First-principles data

rutile MgF$_2$, +1% [001] uniaxial strain by PET-MAD-S 1.6 (machine-learned potential) -> average lattice thermal conductivity at 300 K 21.26 W m-1 K-1, κ$_L$ perpendicular to c at 300 K 17.87 W m-1 K-1, c-axis lattice thermal conductivity at 300 K 28.04 W m-1 K-1, Tr(κ$_L$)/3 at 300 K with zero isotopic mass variance 21.60 W m-1 K-1; vs observed: unstrained MgF2 (P42/mnm): thermal conductivity 15 W/(m K) (293 K), thermal conductivity 21 W/(m K) (single crystal, in the basal plane), thermal conductivity 0.21 W/(cm K) (single crystal, along c, at 273 or 293 K)
strontiofluorite (SrF$_2$) by PBEsol (remark: doubtful) -> average lattice thermal conductivity at 300 K 8.672 W m-1 K-1, Tr(κ$_L$)/3 at 300 K with zero isotopic mass variance 8.685 W m-1 K-1; vs observed: thermal conductivity 8.3 W/(m K) (cubic, single crystal, 300 K)
Be$_2$C (space group Fm-3m), (001) plane strained biaxially by -1.5% by PET-OMat-S (machine-learned potential) -> average lattice thermal conductivity at 300 K 123.4 W m-1 K-1, κ$_L$ perpendicular to c at 300 K 121.8 W m-1 K-1, c-axis lattice thermal conductivity at 300 K 126.7 W m-1 K-1, Tr(κ$_L$)/3 at 300 K with zero isotopic mass variance 125.4 W m-1 K-1; vs observed: unstrained Be2C (CaF2 type, Fm-3m): thermal conductivity 21 W/(m K); unstrained Be2C (Fm-3m): thermal conductivity 0.209 W/(cm K) (298 to 898 K); unstrained Be2C (cubic, Fm-3m): thermal conductivity 21 W/(m K) (293 K)
zinc-blende ZnSe (space group F-43m) by PET-MAD-S 1.6 (machine-learned potential) -> average lattice thermal conductivity at 300 K 21.91 W m-1 K-1, Tr(κ$_L$)/3 at 300 K with zero isotopic mass variance 23.32 W m-1 K-1; vs observed: thermal conductivity 19 W/(m K) (300 K, lattice part)
zinc-blende ZnS (space group F-43m), at 1.5 GPa by PET-OMAD-S+D3(BJ) (machine-learned potential) -> average lattice thermal conductivity at 300 K 45.15 W m-1 K-1, Tr(κ$_L$)/3 at 300 K with zero isotopic mass variance 53.64 W m-1 K-1; vs observed: ZnS (cubic, F-43m) at ambient pressure: thermal conductivity 0.27 W/(cm K) (300 K)
ordered Ga$_{0.5}$Al$_{0.5}$N (space group P4/mmm), external pressure of 5 GPa by PET-OMat-S (machine-learned potential) -> average lattice thermal conductivity at 300 K 25.14 W m-1 K-1, κ$_L$ perpendicular to c at 300 K 26.73 W m-1 K-1, c-axis lattice thermal conductivity at 300 K 21.95 W m-1 K-1, Tr(κ$_L$)/3 at 300 K with zero isotopic mass variance 25.34 W m-1 K-1
B3 AlSb by PBEsol -> average lattice thermal conductivity at 300 K 40.81 W m-1 K-1, Tr(κ$_L$)/3 at 300 K with zero isotopic mass variance 41.72 W m-1 K-1; vs observed: thermal conductivity 56 W/(m K) (300 K)
rutile-type SiO$_2$ by PET-MAD-S 1.6+D3(BJ) (machine-learned potential) -> average lattice thermal conductivity at 300 K 78.88 W m-1 K-1, κ$_L$ perpendicular to c at 300 K 64.58 W m-1 K-1, c-axis lattice thermal conductivity at 300 K 107.5 W m-1 K-1, Tr(κ$_L$)/3 at 300 K with zero isotopic mass variance 80.58 W m-1 K-1; vs observed: thermal conductivity 80 W/(m K) (single crystal, 295 K, time-domain thermoreflectance)
B3 AlAs by PET-OMAD-S (machine-learned potential) -> average lattice thermal conductivity at 300 K 63.84 W m-1 K-1, Tr(κ$_L$)/3 at 300 K with zero isotopic mass variance 63.84 W m-1 K-1; vs observed: thermal conductivity 84 W/(m K) (bulk, approximate value)
defect chalcopyrite In$_2$CdSe$_4$ (space group I-4) by PET-OMat-S (machine-learned potential) -> average lattice thermal conductivity at 300 K 3.797 W m-1 K-1, κ$_L$ perpendicular to c at 300 K 3.476 W m-1 K-1, c-axis lattice thermal conductivity at 300 K 4.438 W m-1 K-1, Tr(κ$_L$)/3 at 300 K with zero isotopic mass variance 3.850 W m-1 K-1
BAlP$_2$ (space group P-4m2) by PET-MAD-S 1.6 (machine-learned potential) -> average lattice thermal conductivity at 300 K 107.1 W m-1 K-1, κ$_L$ perpendicular to c at 300 K 113.9 W m-1 K-1, c-axis lattice thermal conductivity at 300 K 93.33 W m-1 K-1, Tr(κ$_L$)/3 at 300 K with zero isotopic mass variance 108.8 W m-1 K-1
fluorite CdF$_2$ (space group Fm-3m) by PET-MAD-S 1.6 (machine-learned potential) -> average lattice thermal conductivity at 300 K 4.595 W m-1 K-1, Tr(κ$_L$)/3 at 300 K with zero isotopic mass variance 4.610 W m-1 K-1; vs observed: thermal conductivity 4.4 W/(m K) (300 K, steady-state longitudinal heat flow)
ordered MgS$_{0.5}$Se$_{0.5}$ (space group P3m1) by PET-OMat-S (machine-learned potential) -> average lattice thermal conductivity at 300 K 15.34 W m-1 K-1, κ$_L$ perpendicular to c at 300 K 16.50 W m-1 K-1, c-axis lattice thermal conductivity at 300 K 13.01 W m-1 K-1, Tr(κ$_L$)/3 at 300 K with zero isotopic mass variance 16.22 W m-1 K-1
zinc-blende AlP by PBEsol -> average lattice thermal conductivity at 300 K 87.80 W m-1 K-1, Tr(κ$_L$)/3 at 300 K with zero isotopic mass variance 87.80 W m-1 K-1; vs observed: thermal conductivity 0.9 W/(cm K) (300 K)
B8P7N (space group P3m1) by PET-OMAD-S (machine-learned potential) (remark: doubtful) -> average lattice thermal conductivity at 300 K 185.1 W m-1 K-1, κ$_L$ perpendicular to c at 300 K 179.2 W m-1 K-1, c-axis lattice thermal conductivity at 300 K 196.8 W m-1 K-1, Tr(κ$_L$)/3 at 300 K with zero isotopic mass variance 196.3 W m-1 K-1
Si$_2$N$_2$O (space group Cmc2$_1$), external pressure of 1.5 GPa by PET-OMat-S (machine-learned potential) -> average lattice thermal conductivity at 300 K 69.23 W m-1 K-1, Tr(κ$_L$)/3 at 300 K with zero isotopic mass variance 70.25 W m-1 K-1
zinc-blende BeSe (space group F-43m) by PBEsol -> average lattice thermal conductivity at 300 K 109.9 W m-1 K-1, Tr(κ$_L$)/3 at 300 K with zero isotopic mass variance 263.1 W m-1 K-1
B1 BaS, external pressure of 3 GPa by PET-OMAD-S (machine-learned potential) -> average lattice thermal conductivity at 300 K 8.214 W m-1 K-1, Tr(κ$_L$)/3 at 300 K with zero isotopic mass variance 8.275 W m-1 K-1
zinc-blende GaP (space group F-43m) by PET-OMat-S (machine-learned potential) -> average lattice thermal conductivity at 300 K 96.73 W m-1 K-1, Tr(κ$_L$)/3 at 300 K with zero isotopic mass variance 106.3 W m-1 K-1; vs observed: thermal conductivity 77 W/(m K) (300 K, handbook value)
rock-salt CaSe (space group Fm-3m) by PBEsol -> average lattice thermal conductivity at 300 K 15.15 W m-1 K-1, Tr(κ$_L$)/3 at 300 K with zero isotopic mass variance 16.48 W m-1 K-1
delafossite AgInO2 (space group R-3m) by PBEsol (remark: doubtful) -> average lattice thermal conductivity at 300 K 17.32 W m-1 K-1, c-axis lattice thermal conductivity at 300 K 21.61 W m-1 K-1, Tr(κ$_L$)/3 at 300 K with zero isotopic mass variance 17.40 W m-1 K-1
zinc-blende CdTe (space group F-43m), +0.5% biaxial strain in the (001) plane by PBEsol -> average lattice thermal conductivity at 300 K 6.450 W m-1 K-1, κ$_L$ perpendicular to c at 300 K 6.414 W m-1 K-1, c-axis lattice thermal conductivity at 300 K 6.522 W m-1 K-1, Tr(κ$_L$)/3 at 300 K with zero isotopic mass variance 6.607 W m-1 K-1; vs observed: unstrained CdTe (F-43m): thermal conductivity 7.5 W/(m K) (300 K), thermal conductivity 6.28 W/(m K) (lattice part); unstrained CdTe (zincblende, F-43m): thermal conductivity 6 W/(m K)
KLiSe (space group P4/nmm), +0.75% biaxial strain in the (110) plane by PET-MAD-S 1.6 (machine-learned potential) -> average lattice thermal conductivity at 300 K 3.440 W m-1 K-1, κ$_L$ perpendicular to c at 300 K 4.153 W m-1 K-1, c-axis lattice thermal conductivity at 300 K 2.015 W m-1 K-1, Tr(κ$_L$)/3 at 300 K with zero isotopic mass variance 3.574 W m-1 K-1
AlBAs$_2$ (space group P-4m2), external pressure of 2 GPa by PET-OMat-S (machine-learned potential) -> average lattice thermal conductivity at 300 K 82.59 W m-1 K-1, κ$_L$ perpendicular to c at 300 K 86.90 W m-1 K-1, c-axis lattice thermal conductivity at 300 K 73.98 W m-1 K-1, Tr(κ$_L$)/3 at 300 K with zero isotopic mass variance 83.63 W m-1 K-1